Calculated properties

Compound & Symmetry & Case & lab value & Functional & Remark & Result \\
\hline
Sn$_4$Ni$_3$ & C2/m & - & shear modulus 50 GPa (293 K, from Young's modulus and Poisson's ratio measured in compression), Young's modulus 148 GPa (nanoindentation), Poisson's ratio 0.33 (static compression test) & PBE+D3 & - & isotropic modulus of rigidity 53.5 GPa; polycrystalline Young's modulus E 138 GPa; isotropic Poisson's ratio 0.289; elastic constant C$_{11}$ 195 GPa; elastic constant C$_{12}$ 72.0 GPa; elastic constant C$_{13}$ 67.0 GPa \\
tetragonal spinel NbZnLiO$_4$ & P4$_3$22 & - & - & hybrid DFT (HSE06) & - & formation energy per atom -2.35 eV per atom \\
In$_2$Eu$_3$P$_4$ & Pnnm & - & volume 25.59 Å³/atom (90 K, diffraction) & DFT (LDA) & - & average volume per atom 22.9 Å³/atom \\
SrLiBO$_3$ & P2$_1$/c & - & SrLiBO3 (P21/c): optical gap 5.81 eV (powder, sol-gel phosphor host, Gd-doped samples studied, diffuse reflectance) & HSE06+D3 & - & theoretical VBM–CBM gap 6.47 eV \\
Tm2CdS4 & Fd-3m & - & band gap 2.4 eV (spinel) & HSEsol & 4f levels left out & theoretical E$_g$ (direct) 1.99 eV \\
C15 Co$_2$Ta & Fd-3m & - & - & r2SCAN+D4 & - & magnetic moment 1.04 Bohr magnetons per atom \\
CaSi2B2O8 & Pnma & - & - & DFT-PBEsol & - & theoretical E$_g$ (direct) 5.71 eV \\
WLi$_2$O$_4$ & R-3 & - & a = 14.361, c = 9.602 Å (diffraction) & optB86b-vdW & - & a-axis length 14.398 angstrom; length of lattice vector c 9.612 angstrom \\
Mo2N & I41/amd & - & a = 4.2, c = 8 Å (diffraction) & PBE0 & - & a-axis length 4.221 angstrom; length of lattice vector c 7.889 angstrom \\
scheelite-type MoSrO$_4$ & I4$_1$/a & - & formation enthalpy -1548 kJ/mol (powder, 298.15 K, solution calorimetry) & DFT (LDA) & - & formation energy per atom -2.85 eV per atom \\
2D layered perovskite Cs$_3$Sb$_2$I$_9$ & - & - & band gap 2.05 eV (layered perovskite) & r2SCAN+rVV10, corrected for spin-orbit coupling & - & theoretical VBM–CBM gap 1.40 eV \\
ZnEu$_2$Ge$_2$OS$_6$ & P-42$_1$m & - & - & BEEF-vdW & in its own antiferromagnetic order & magnetic moment 0.00 Bohr magnetons per atom \\
CrP$_4$ & C2/c & - & - & RPBE & - & longitudinal acoustic velocity (v$_L$) 7.32 km/s; transverse speed of sound 4.70 km/s; T$_D$ 598 K \\
NaMgF3 & Pnma & - & bulk modulus 75.6 GPa (single crystal, Brillouin scattering) & vdW-DF2 & - & incompressibility 72 GPa \\
GdRh2Si2 & I4/mmm & - & - & HSE06+D3 & - & formation energy per atom -1.39 eV per atom \\
bcc Na & - & - & bulk modulus 6.5 GPa & HSEsol & - & incompressibility 8 GPa \\
double perovskite NbYSr$_2$O$_6$ & - & structure relaxed with r2SCAN+D4 & - & DFT (r2SCAN) & - & clamped-ion dielectric permittivity ε(∞) 4.23 \\
alpha-Sm & R-3m & - & - & PBE0 & 4f moments left out & magnetic moment 0.01 Bohr magnetons per atom \\
GaTb$_4$SbS$_9$ & Aea2 & - & band gap 2.44 eV (orthorhombic) & r2SCAN+rVV10 & 4f levels left out & theoretical VBM–CBM gap 2.56 eV \\
BiTl$_2$P$_2$S$_7$ & C2/c & - & - & DFT-PBEsol & - & a-axis length 23.019 angstrom; b 6.629 angstrom; length of lattice vector c 18.454 angstrom; ∠(a, c) 120.53 ° \\
chalcopyrite CdSiAs$_2$ & I-42d & based on the r2SCAN crystal structure & - & hybrid DFT (HSE06) & on the structure from r²SCAN, of the electrons alone, at long wavelengths & refr. index 3.26; Δn 0.0200 \\
rock salt EuTe & - & - & formation enthalpy -389.9 kJ/mol, or -2.021 eV/atom & HSE06+D3 & - & formation energy per atom -1.99 eV per atom \\
spinel V$_2$MnO$_4$ & - & - & a = 8.522 Å (cubic spinel, 298 K) & HSE06+D3 & D3 may have made this false & a-axis length 8.433 angstrom \\
A15 GaV$_3$ & - & - & - & AM05 & - & average volume per atom 13.1 Å³/atom \\